Computed values

Al2CuTi [No. 44], (1 0 0) facet, 6.8 Å slab by DFT-PBE → mean distance to the nearest neighbour 2.620 Å, distance between the film's outermost nuclei 5.369 Å, shortest distance between two atoms 2.502 Å
RuPb2 [P42/mnm], (100) surface, 16.8 Å film by DFT-PBE (remark: doubtful: it includes the strain energy of another functional's geometry) → surface energy 0.88 J/m2
AlGaO3 [No. 155], neutral Al vacancy, 40 atoms per supercell, pure elements as reference by r2SCAN+D4 (remark: doubtful: it includes the strain energy of another functional's geometry) → formation energy 13.11 eV
indium antimonide, (1 1 0) facet, 6.8 Å slab by DFT (LDA) → ionization energy 4.77 eV; vs experimental value: ionisation energy = 4.77 eV (single crystal, (110) face, 300 K, p-type, 5e14 cm-3, photoelectric emission)
Pb2Al2ZrCa [No. 107] by PET-MAD-S 1.6 (machine-learned potential) → elastic constant C11 93.54 GPa, elastic constant C12 50.20 GPa, elastic constant C13 32.36 GPa, elastic constant C33 76.09 GPa, elastic constant C44 -4.48 GPa
scheelite-type CaMoO4 [I41/a] by MS2 → computed band gap 3.54 eV; vs experimental value: band gap = 4.5 eV (tetragonal scheelite, single crystal, optical absorption)
FeSi-type RuSi [P213], (001) surface, 4.7 Å film by DFT-PBE → surface energy 1.99 J/m2
lithium nitride [No. 191], neutral Li vacancy (2-fold site), biaxial ε∥ = +1% on (0001), 32 atoms/cell by DFT-PBE → net spin moment of the cell 1 μB, largest spin moment on one atom 0.312 μB
AgCoO2 [R-3m], (11-20) surface, 8.5 Å film by DFT (LDA) → computed band gap 0.00 eV
Bi2O2Te [I4/mmm], neutral Bi vacancy, 25-atom cell, from the pure elements by PET-OMat-S (machine-learned potential) → formation energy 2.49 eV
Al3Ru2 [No. 139], (0 0 1) facet, 14.3 Å slab by DFT (LDA) (remark: doubtful) → density of states within about 0.2 eV of the Fermi level 0.210 states/eV per atom
Sn4S5Te3 [Cm], Al substituting for Sn (site 4 of 4), 25% Al by PBE+D3(BJ) → lattice constant a 25.57 Å, lattice constant b 3.580 Å, lattice constant c 6.585 Å, mean distance from the doped site to its 6 nearest neighbours 2.528 Å, change in volume per atom -4.595 %
Si4GeC3 [No. 215] by AM05 (remark: doubtful) → density of states within about 0.4 eV of the Fermi level 0.121 states/eV per atom
ordered La2Hf1.5Ti0.5O7 [No. 166] by MACE-MPA-0 (machine-learned potential) → transverse speed of sound in a polycrystal 3.438 km/s, elastic Debye temperature 473.6 K
ordered Sn0.5Ge0.5O2 [No. 113], (1 0 0) facet, 7.0 Å slab by DFT-PBE → mean distance to the nearest neighbour 1.908 Å, distance between the film's outermost nuclei 6.778 Å, shortest distance between two atoms 1.822 Å
NbTiGe2 [No. 65], (0 1 0) facet, 9.4 Å slab by DFT-PBEsol → density of states within about 0.2 eV of the Fermi level 0.683 states/eV per atom
titanium nitride by MEAM (force field) → volume 9.5 Å³/atom; vs experimental value: volume = 9.49 Å³/atom (diffraction)
ordered Ge0.5Si0.5O2 [No. 65], (0 1 0) facet, 9.2 Å slab by DFT-PBEsol → ionization energy 7.56 eV
C49 TiSi2 [Cmcm] by DFT (LDA) → volume 13.7 Å³/atom; vs experimental value: TiSi2 (Fddd): volume = 14.14 Å³/atom (diffraction)
zincblende Si0.5Ge0.5 by HSE03 → computed band gap 1.01 eV; vs experimental value: Si0.5Ge0.5 (alloy, amorphous): optical gap = 1.45 eV (film, hydrogenated a-Si,Ge:H, about 50 at.% Ge, glow discharge, Tauc plot)
CrAsSe4 [No. 10], 2D slab, 1 monolayer by rev-vdW-DF2 → computed band gap 0.00 eV
ordered AgCuZn0.5Cd0.5 [No. 44] by optB88-vdW (remark: doubtful: it includes the strain energy of another functional's geometry) → energy of mixing from AgCuCd and AgCuZn in the Imma structure 0.239 meV/atom
TiNiTaCo6Al3 [Pmm2] by DFT-PBEsol → mean distance from Ni to its 12 nearest neighbours 2.613 Å
ordered Sc0.75In0.25N [No. 221] by PET-MAD-S 1.6 (machine-learned potential) → elastic Debye temperature 746.1 K